Calculations on orthorhombic copper iron germanide Cu₂FeGe₃ (Cmmm, orthorhombic) with PET-OMat-S (machine-learned potential) yield a V/N of 15.2 Å^3/atom. With PET-MAD-S 1.6 (machine-learned potential), we obtain for orthorhombic intermetallic Zn₂IrPd₅ (Cmmm, orthorhombic) a V/N of 14.3 Å^3/atom. With PET-OMAD-S+D3(BJ) (machine-learned potential), we obtain for rhombohedral Sn₂BiSbSe₆ (R3, rhombohedral) a V/N of 26.0 Å^3/atom. With r2SCAN+D3(BJ), we obtain for monoclinic bismuth titanium oxide Bi₂Ti₂O₇ (C2/m, monoclinic) (remark: doubtful: it relaxed to a cell whose proportions differ from the given one's by over 8%) a V/N of 14.0 Å^3/atom. With PET-OMat-S (machine-learned potential), we obtain for tetragonal zirconium manganese germanide ZrMnGe (I4/mmm, tetragonal) a V/N of 16.5 Å^3/atom. With optB88-vdW, we obtain for triclinic AlGa₃PAs₂Sb (P1, triclinic) a V/N of 24.8 Å^3/atom. Calculations on orthorhombic intermetallic Zr₅FePt₂ (Pbam, orthorhombic) with PBEsol yield a V/N of 19.1 Å^3/atom. Calculations on K2NbCl6 (P-3m1) with PBEsol yield a V/N of 25.8 Å^3/atom. With r2SCAN, we obtain for cubic NH₄At (P4̄3m, cubic) a V/N of 14.6 Å^3/atom. Calculations on trigonal intermetallic Co₂PtNi₉ (P3̄m1, trigonal) with EAM (force field) yield a V/N of 11.1 Å^3/atom. Calculations on MgHg2Se3 (Imm2) with r2SCAN+D3(BJ) yield a V/N of 27.9 Å^3/atom. With MACE-MPA-0 (machine-learned potential), we obtain for tetragonal intermetallic MnRh₃Al₄ (P4/mmm, tetragonal) a V/N of 13.4 Å^3/atom. With r2SCAN, we obtain for tetragonal ordered Hf₀.₆Zr₀.₄C (I4/mmm, tetragonal) a V/N of 12.7 Å^3/atom. With revTPSS, we obtain for Si2SO3 (C2) a V/N of 17.1 Å^3/atom. Calculations on MnRh2Ga (Fm-3m) with r2SCAN yield a V/N of 13.6 Å^3/atom. With HSE06, we obtain for tetragonal lithium barium antimonide LiBaSb (P4/nmm, tetragonal) a V/N of 30.9 Å^3/atom. As measured, LiBaSb (P63/mmc) has a volume of 31.22 Å³/atom (293 K, diffraction). Calculations on orthorhombic Al₂In₂NPAs₂ (Pmm2, orthorhombic) with PBEsol yield a V/N of 20.8 Å^3/atom. With PET-OMAD-S (machine-learned potential), we obtain for triclinic silver aluminum gallium selenide Ag₄Al₃GaSe₈ (P1, triclinic) a V/N of 24.2 Å^3/atom. With MEAM (force field), we obtain for tetragonal intermetallic Mn₅Fe₂Ni₃ (P4/mmm, tetragonal) a V/N of 11.8 Å^3/atom. Calculations on hexagonal intermetallic Ag₃InGa₃ (P6₃/mmc, hexagonal) with r2SCAN yield a V/N of 19.6 Å^3/atom. With r2SCAN, we obtain for SrBiBS4 (C2/m) a V/N of 23.8 Å^3/atom. Calculations on monoclinic Nb₂CSe₂ (C2/m, monoclinic) with r2SCAN+D3(BJ) yield a V/N of 17.3 Å^3/atom. With r2SCAN, we obtain for tetragonal ordered NaBr₀.₂I₀.₈ (I4/mmm, tetragonal) a V/N of 32.4 Å^3/atom. With PBEsol, we obtain for triclinic ordered MgAs₀.₅P₃.₅ (P1, triclinic) a V/N of 19.8 Å^3/atom. Calculations on orthorhombic Cd₃Zn₂Se₂Te₃ (Imm2, orthorhombic) with Stillinger-Weber (force field) yield a V/N of 29.1 Å^3/atom. With PBEsol, we obtain for trigonal PbCd₂STe₂ (P3m1, trigonal) a V/N of 34.4 Å^3/atom. With r2SCAN, we obtain for orthorhombic ordered CaAl₁.₅Ga₂.₅ (C222, orthorhombic) a V/N of 19.7 Å^3/atom. Calculations on tetragonal scandium bismuth telluride ScBiTe (P4/nmm, tetragonal) with r2SCAN yield a V/N of 27.5 Å^3/atom. Calculations on ZrW2Te6 (P-31m) with rev-vdW-DF2 yield a V/N of 26.8 Å^3/atom. With LDA+U, we obtain for cubic strontium zirconium manganese oxide Sr₂ZrMnO₆ (Fm3̄m, cubic) (remark: not the ground state) a V/N of 12.0 Å^3/atom. Calculations on hexagonal intermetallic Pd₅AgSn₃ (P6₃/mcm, hexagonal) with PBEsol yield a V/N of 16.7 Å^3/atom. With r2SCAN+rVV10, we obtain for Mo2AsS2 (P21/m) a V/N of 17.0 Å^3/atom.